Calculations on monoclinic UO3 (uranic oxide) (space group #12) with r2SCAN meta-GGA yield a bulk elastic modulus of 81 GPa. Calculations on BaCaIrH5 (space group C2/m) with HSE06 hybrid DFT yield a calculated band gap Eg of 1.00 eV. Calculations on orthorhombic BiMn2O2(PO4) (space group #62) with r²SCAN+U yield a total magnetic moment per atom of 0.00 μB per atom. With r²SCAN+rVV10, we obtain for trigonal Sr(OH)2 (strontium dihydroxide) (space group #164) a total magnetic moment per atom of 0.00 μB per atom. With r²SCANh, we obtain for cubic SrGeO3 (strontium metagermanate) (space group #221) a calculated direct band gap of 2.72 eV, a calculated density of 6.35 g/cm³ and an energy above the lowest-energy combination of other phases of 81 meV/atom. In experiments on SrGeO3 (Pm-3m), the smallest direct gap is 3.5 eV (cubic perovskite). In experiments on SrGeO3 (triclinic, P-1), the density is 4.47 g/cm³ (direct density measurement). Calculations on triclinic Rb3Ag3F13 (space group #1) with r2SCAN meta-GGA (remark: the magnetic order is undecided) yield a maximum local moment m_max of 0.39 μB, a magnetisation μ0M of 0.03 T and an energy by which FM order is favored over the best competing order of 0.0 meV per magnetic atom. With G₀W₀@r²SCAN, we obtain for tetragonal K2TeO4 (potassium tellurate(VI)) (space group #139) (start: r²SCAN) a minimum direct gap from r²SCAN-based G₀W₀ of 4.60 eV and an Eg,dir − Eg (G0W0 on r2SCAN) of 0.72 eV. With r²SCAN+rVV10, we obtain for trigonal BaAg2S2 (space group #164) a calculated density of 5.86 g/cm³, an energy above the lowest-energy combination of other phases of 10 meV/atom and an energy of cohesion of 4.00 eV atom⁻¹. Calculations on pyrite-type magnesium dioxide with GW (G₀W₀@HSE06) yield a calculated band gap Eg of 8.68 eV. In the lab, MgO2 (Pa-3) shows an optical gap of 4.41 eV (nanostructure, UV-Vis absorption). With r2SCAN meta-GGA, we obtain for Os2IrAl5 (space group P4/mmm) (no spin) a bulk elastic modulus of 210 GPa. Calculations on trigonal CaZn2As2 (space group #164) with HSE06 hybrid DFT yield a ΔHf of -0.78 eV atom⁻¹. With DFT (PBE), we obtain for monoclinic Ni7Si2P10 (space group #12) a calculated density of 4.99 g/cm³, an energy above the lowest-energy combination of other phases of 25 meV/atom, an energy of cohesion of 4.47 eV atom⁻¹ and a DOS at EF of 0.30 per eV per atom.